Computed values

Task: estimate the Stillinger-Weber (force field) result for trigonal Cd₄S₂SeTe in P3m1 (remark: without LO-TO splitting).
Answer: highest optical phonon frequency at Γ 362 cm⁻¹

Task: estimate the PET-OMat-S (machine-learned potential) result for tetragonal TaCrAl₆ in P4/mmm (remark: without LO-TO splitting).
Answer: highest optical phonon frequency at Γ 371 cm⁻¹

Task: estimate the PET-OMat-S (machine-learned potential) result for tetragonal NbRu₅Si₄ in P4/mmm (remark: without LO-TO splitting).
Answer: highest optical phonon frequency at Γ 445 cm⁻¹

Q: What does Stillinger-Weber (force field) give for rhombohedral Cd₅Hg₂Te₇ in R3m (remark: without LO-TO splitting)?
A: The highest optical phonon frequency at Γ is 202 cm⁻¹.

Task: estimate the WC result for monoclinic BaTeCl₆ in C2 (remark: doubtful; without LO-TO splitting).
Answer: highest optical phonon frequency at Γ 303 cm⁻¹

Q: What does SevenNet-0 (machine-learned potential) give for hexagonal Mn₂CoN in P-6m2 (remark: without LO-TO splitting)?
A: The highest optical phonon frequency at Γ is 608 cm⁻¹.

Task: estimate the N12 result for rhombohedral ScZrP₂ in R-3m (remark: without LO-TO splitting).
Answer: highest optical phonon frequency at Γ 369 cm⁻¹

Experiment gives CClN (Pmmn) at ambient pressure a highest zone-centre phonon of 2210 cm⁻¹ (polycrystal, 78 K, Raman).
Task: estimate the optB88-vdW result for tetragonal CClN in I4mm (at p = 4 GPa) (remark: without LO-TO splitting).
Answer: highest optical phonon frequency at Γ 2190 cm⁻¹